DFT results

Q: What does DFT-r2SCAN give for PdAg (P4/mmm, #123) (on the lattice of PdZn) (remark: doubtful)?
A: The electronic density of states near the Fermi level (within about 0.2 eV) is 0.400 states/eV per atom.

As measured, unstrained CoAl (Pm-3m) has a band gap of 0 eV (metallic, no gap).
Q: What does DFT (LDA) give for CsCl-type cobalt aluminide (+2% uniaxial strain along [001])?
A: The calculated band gap E$_g$ is 0.00 eV.

Experimentally, RbBr (Fm-3m) has a volume of 40.65 Å³/atom (diffraction).
Q: What does DFT-PBEsol give for rock-salt rubidium bromide (Fm$\bar{3}$m, #225)?
A: The volume is 40.1 Å³ per atom.

Task: estimate the CHGNet 0.3.0 (machine-learned potential) result for ordered Mg$_{0.5}$Zn$_{0.5}$O (P$\bar{6}$m2, #187) (-3% biaxial strain in the (0001) plane).
Answer: volume 11.3 Å³ per atom

Q: What does DFT-PBEsol give for NaLiO (F$\bar{4}$3m, #216)?
A: The volume is 11.4 Å³ per atom.

Task: estimate the DFT-r2SCAN result for TiHfCN (P3m1, #156).
Answer: formation enthalpy -1.29 eV per atom

Q: What does DFT-r2SCAN give for VAlN$_2$ (P$\bar{4}$m2, #115) (remark: doubtful: it includes the strain energy of another functional's geometry)?
A: The formation enthalpy is -1.18 eV per atom.

Task: estimate the DFT-PBEsol result for AlPN2 (P-4m2).
Answer: crystal density 3.328 g/cc, nearest-neighbor distance averaged over all atoms 1.902 Å, lattice parameter a 3.339 Å, lattice parameter c 7.695 Å and average distance from the P site to its 4 nearest neighbors 1.894 Å

Task: estimate the DFT (LDA) result for TiRu2Al (Fm-3m) (on the lattice of TiNi2Al).
Answer: electronic density of states near the Fermi level (within about 0.2 eV) 0.791 states/eV per atom and mean Fermi speed 3.778 10⁵ m/s

Q: What does DFT-PBEsol give for CaF2-type PtGa$_2$ (-1% biaxial strain in the (110) plane) (remark: doubtful)?
A: The ΔE vs. the undeformed cell is 1.696 meV per atom.

Q: What does DFT-PBEsol give for low-temperature LaIr$_2$Si$_2$?
A: The ρ$_{ph}$(300 K) in the ab plane is 34.00 uOhm cm, the phonon resistivity ρ$_{ph}$ parallel to c at T = 300 K is 13.15 uOhm cm, the electron-phonon coupling constant λ is 0.365 and the electron MFP at 300 K is 8.871 nm.

Task: estimate the PET-OMat-S (machine-learned potential) result for AgNi (P-3m1).
Answer: frequency of the lowest Γ-point optical mode (negative values denote imaginary frequencies) 48.92 1/cm

Task: estimate the RPBE result for ordered Ge$_{0.25}$Si$_{0.75}$ (Fmm2, #42) (+1% uniaxial strain along [100]).
Answer: volume 23.1 Å³ per atom

In the lab, Sn (I41/amd) shows a volume of 27.06 Å³/atom (298 K, diffraction).
Task: estimate the PBE+D3(BJ) result for Sn (Fm-3m).
Answer: volume 26.8 Å³ per atom

In experiments on CdS (F-43m), the volume is 24.81 Å³/atom (diffraction).
Q: What does PET-MAD-S 1.6+D3(BJ) (machine-learned potential) give for zinc-blende CdS (F-43m)?
A: The volume is 25.0 Å³ per atom.

In the lab, NiS (P63/mmc) shows a = 3.42, c = 5.3 Å (β, B8) and a density of 5.5 g/cm³ (NiAs type).
Task: estimate the DFT-PBEsol result for hexagonal nickel monosulfide.
Answer: lattice parameter a 3.406 Å, lattice parameter c 5.078 Å, crystal density 5.910 g/cc and nearest-neighbor distance averaged over all atoms 2.340 Å